DFT results

At the DFT-PBEsol level, a 2D slab of WSSe in P3m1, trigonal (3 monolayers) shows a calculated band gap of 0.50 eV. Measurements on WSSe (P3m1) find an optical gap of 1.9 eV (film, 1 layer, 0 K, photoluminescence).

At the HSE06@PBE level, AlInP6O18 in P1, triclinic shows a calculated band gap of 6.61 eV.

At the PBE+D3(BJ) level, In2TeSe in R3m, rhombohedral (remark: doubtful: the gap is so narrow that the bands may be crossed or inverted) shows a calculated band gap of 0.07 eV.

According to DFT (LDA), In3Ga2P5 in I-4m2, tetragonal has a calculated band gap of 0.76 eV.